DFT results

Task: estimate the DFT-PBE result for Na3CuO2 (Ibam).
Answer: theoretical band gap 1.13 eV

Q: What does DFT-r2SCAN give for AuCu5Sn6 (P-3m1) (at 2 GPa)?
A: The theoretical band gap is 0.00 eV.

Task: estimate the DFT-PBE result for rubidium trisulfide (Cmc21) ((100) biaxial strain, ε = +0.5%).
Answer: theoretical band gap 1.31 eV

Q: What does DFT-PBE give for Cu2NiCo (P4mm)?
A: The theoretical band gap is 0.00 eV.

Q: What does PBE0@PBE give for GeC3O8 (C2)?
A: The theoretical band gap is 7.15 eV.

Task: estimate the DFT-PBEsol result for NbTaTi2Si8 (Cm).
Answer: theoretical band gap 0.00 eV

Task: estimate the HSE06@PBE result for spinel CdGa2O4 (Fd-3m).
Answer: theoretical band gap 3.00 eV
Experimentally, CdGa2O4 (Fd-3m) has a band gap of 3.5 eV (powder, diffuse reflectance).

Task: estimate the GW (G₀W₀@PBE) result for GeSi5 (C2/m) (+2% uniaxial strain along [010]).
Answer: theoretical band gap 0.81 eV

Task: estimate the WC result for SnLaLiP2 (Pmmm) (at the lattice parameters of LiLaPbP2).
Answer: theoretical band gap 0.00 eV

Task: estimate the DFT-PBEsol result for Al4GaInN6 (P3m1) (at a pressure of 7.5 GPa).
Answer: theoretical band gap 1.49 eV

Task: estimate the DFT (LDA) result for PtVHf2Si4 (Pm) (under uniaxial strain of +2% in the [100] direction).
Answer: theoretical band gap 0.00 eV

Task: estimate the GLLB-SC result for Cs2ZnS2 (Ibam) (+4.5% biaxial strain in the (001) plane).
Answer: theoretical band gap 5.41 eV

Q: What does DFT-r2SCAN give for PbHgSTe (R3m) (remark: doubtful: this method may have relaxed the cell to another structure than the given one)?
A: The theoretical band gap is 0.18 eV.

Q: What does HSE06@PBE give for akimotoite (magnesium metasilicate) (R-3) (+2% strain along [0001], no Poisson relaxation)?
A: The theoretical band gap is 7.77 eV.
Experiment gives unstrained MgSiO3 (enstatite, Pbca) a band gap of 8.8 eV (300 K, normal-incidence specular reflectance).

Task: estimate the DFT-r2SCAN result for sodium niobate (R3m).
Answer: theoretical band gap 2.84 eV
Experimentally, NaNbO3 (Pbcm) has a band gap of 3.26 eV.

Task: estimate the DFT-PBE result for CrMoO6 (Amm2) (on the lattice of WMoO6) (remark: doubtful).
Answer: theoretical band gap 0.00 eV